First-principles data

compound, symmetry, case, theory, remark, result, expt.
orthorhombic BaPbSn2O6, Pmm2, -, HSE06, -, calculated max. energy gap near E_F 2.734 eV; calculated energy gap between occupied and unoccupied states 2.734 eV, -
tetragonal ordered Mg0.5Zn0.5O, I-42d, +0.75% biaxial strain in the (001) plane, HSE06, -, calculated max. energy gap near E_F 3.687 eV; calculated energy gap between occupied and unoccupied states 3.687 eV, "Mg0.5Zn0.5O (alloy, P63mc): band gap = 4.5 eV (film)"
monoclinic lanthanum vanadate, -, "arsenic at the oxygen position (As_{O}) (site 1 of 4), 1 out of 16", HSE06, -, calculated max. energy gap near E_F 1.644 eV; calculated energy gap between occupied and unoccupied states 1.644 eV; cell spin magnetic moment 1 Bohr magnetons; maximum local spin moment 0.376 Bohr magnetons, "undoped LaVO4 (monoclinic monazite, P21/c): band gap = 3.5 eV (powder)"
cubic CuBC4N4 (copper(I) tetracyanoborate), P-43m, -, ωB97X, -, calculated max. energy gap near E_F 9.940 eV; calculated energy gap between occupied and unoccupied states 9.940 eV, -
powellite (calcium molybdate), -, "tin at the calcium position (SnCa), 1 out of 4", HISS, -, calculated max. energy gap near E_F 3.758 eV; calculated energy gap between occupied and unoccupied states 3.758 eV, "undoped CaMoO4 (tetragonal scheelite, I41/a): band gap = 4.5 eV (single crystal, optical absorption)"
rhombohedral K3Ag3Sb2, R-3m, "bismuth at the antimony position (BiSb), 1 out of 8", HSE06, -, calculated max. energy gap near E_F 1.749 eV; calculated energy gap between occupied and unoccupied states 1.749 eV, -
triclinic ordered Ga0.25Al0.75N, P-1, -, HSE12, -, calculated max. energy gap near E_F 4.993 eV; calculated energy gap between occupied and unoccupied states 4.993 eV, "Ga0.25Al0.75N (alloy, P63mc): band gap = 5.2 eV (film, doped, 295 K, photoluminescence)"
monoclinic ordered Mg0.125Cd0.5Zn0.375S, Pm, -, RS-DDH, -, calculated max. energy gap near E_F 2.760 eV; calculated energy gap between occupied and unoccupied states 2.760 eV, -
monoclinic Mg3CdZn2Se6, Cm, "phosphorus at the selenium position (PSe) (site 2 of 6), 1 out of 18", PBEsol, doubtful, calculated max. energy gap near E_F 1.275 eV; calculated energy gap between occupied and unoccupied states 0.000 eV, -
monoclinic Li2MgRuO4, P2/m, "neutral lithium self-interstitial (Li_{i}), 32 atoms/cell", OFR2, -, calculated max. energy gap near E_F 0.707 eV; calculated energy gap between occupied and unoccupied states 0.152 eV, -
triclinic ScAu3O6, P-1, "phosphorus at the oxygen position (PO) (site 2 of 3), x_P = 8.33%", r2SCAN+rVV10, -, calculated max. energy gap near E_F 0.526 eV; calculated energy gap between occupied and unoccupied states 0.526 eV, -
monoclinic SnPt2S2Se4, C2/m, -, sX-LDA, -, calculated max. energy gap near E_F 0.569 eV; calculated energy gap between occupied and unoccupied states 0.569 eV, -
monoclinic Sn3Pt2S10, C2/m, "bromine at the sulfur position (BrS) (site 1 of 5), 1 out of 30", rVV10, -, calculated max. energy gap near E_F 0.785 eV; calculated energy gap between occupied and unoccupied states 0.000 eV, -
GeSe2, I-42d, "Te substituting for Se, 1 in 32", r2SCAN+rVV10, -, calculated max. energy gap near E_F 1.909 eV; calculated energy gap between occupied and unoccupied states 1.909 eV, undoped GeSe2 (amorphous): optical gap = 2.1 eV (298 K)
CsZn4P3, P4/mmm, "Cd substituting for Zn, 1 in 16", GW (G0W0 from HSE06), -, calculated max. energy gap near E_F 1.157 eV; calculated energy gap between occupied and unoccupied states 1.157 eV, -
ZnMoO4, P2/c, "In substituting for Zn, 1 in 4", HSE06, -, calculated max. energy gap near E_F 3.325 eV; calculated energy gap between occupied and unoccupied states 0.000 eV, "undoped ZnMoO4 (wolframite, P2/c): band gap = 3.22 eV"
pyrochlore indium germanate, -, "gallium at the germanium position (GaGe), 1 out of 8", HSE06, -, calculated max. energy gap near E_F 2.626 eV; calculated energy gap between occupied and unoccupied states 0.000 eV; cell spin magnetic moment 1 Bohr magnetons; maximum local spin moment 0.097 Bohr magnetons, undoped In2Ge2O7 (C2/m): band gap = 4.43 eV
wurtzite ZnTe, P63mc, "Ca substituting for Zn, 1 in 18", HSE06, -, calculated max. energy gap near E_F 2.193 eV; calculated energy gap between occupied and unoccupied states 2.193 eV, "ZnTe (P63mc): band gap = 2.3 eV (nanostructure, micro-photoluminescence of single nanowires at room temperature)"
orthorhombic ordered Ga0.375Al0.625P, Amm2, "silicon at the gallium position (SiGa) (site 2 of 2), 1 out of 6", SOGGA, -, calculated max. energy gap near E_F 1.154 eV; calculated energy gap between occupied and unoccupied states 0.000 eV, -
orthorhombic ordered W0.25Mo0.75SSe, Pmm2, "bismuth at the selenium position (BiSe) (next to 3 Mo), 1 out of 8", HSE06, -, calculated max. energy gap near E_F 0.774 eV; calculated energy gap between occupied and unoccupied states 0.000 eV; cell spin magnetic moment 1 Bohr magnetons; maximum local spin moment 0.211 Bohr magnetons, -
rhombohedral Na2CdSnBr6, R3, "lead at the tin position (PbSn), 1 out of 4", vdW-DF-cx, -, calculated max. energy gap near E_F 2.214 eV; calculated energy gap between occupied and unoccupied states 2.214 eV, -
rhombohedral BaB2PbO6, R-3, -, r2SCAN0, -, calculated max. energy gap near E_F 4.764 eV; calculated energy gap between occupied and unoccupied states 4.764 eV, -
Sc3AlO6, Cmc21, -, SOGGA11, -, calculated max. energy gap near E_F 4.353 eV; calculated energy gap between occupied and unoccupied states 4.353 eV, -
monoclinic Ba2CoSi2O7, C2/c, "neutral hydrogen interstitial (H_{i}), 24 atoms/cell", PBE0, -, calculated max. energy gap near E_F 3.107 eV; calculated energy gap between occupied and unoccupied states 3.107 eV; cell spin magnetic moment 5 Bohr magnetons; maximum local spin moment 2.613 Bohr magnetons, -
monoclinic RaS2, C2/c, "selenium at the sulfur position (SeS), 1 out of 16", PBEsol, -, calculated max. energy gap near E_F 1.381 eV; calculated energy gap between occupied and unoccupied states 1.381 eV, -
orthorhombic Ag2SnTiS4, Pmn21, -, r2SCAN+rVV10, -, calculated max. energy gap near E_F 1.409 eV; calculated energy gap between occupied and unoccupied states 1.409 eV, -
hexagonal diamond silicon, -, -, HSE06, -, calculated max. energy gap near E_F 0.996 eV; calculated energy gap between occupied and unoccupied states 0.996 eV, "band gap = 1.2 eV (4-layer polytype, optical transmission)"
trigonal CsVS2O8, P-3, "neutral cesium self-interstitial (Cs_{i}), 36 atoms/cell", HSE06, doubtful, calculated max. energy gap near E_F 2.520 eV, -
triclinic VNCl4, P-1, -, DD-r2SCANH, -, calculated max. energy gap near E_F 3.586 eV; calculated energy gap between occupied and unoccupied states 3.586 eV, -
tetragonal ordered Mg0.25Hg0.25Zn0.5Se, I-42m, -, HSE06, -, calculated max. energy gap near E_F 1.955 eV; calculated energy gap between occupied and unoccupied states 1.955 eV, -
stannite Cu2ZnSiTe4, I-42m, "Pb substituting for Cu, 1 in 8", HSE06, -, calculated max. energy gap near E_F 0.419 eV; calculated energy gap between occupied and unoccupied states 0.000 eV, "undoped Cu2ZnSiTe4 (stannite, I-42m): band gap = 1.47 eV (300 K, direct)"
monoclinic LiH3NI, P21, "neutral vacancy on the hydrogen sublattice (VH) (site 3 of 3), 24 atoms/cell", r2SCAN+D3(BJ)-ATM, -, calculated max. energy gap near E_F 2.728 eV; calculated energy gap between occupied and unoccupied states 1.752 eV, -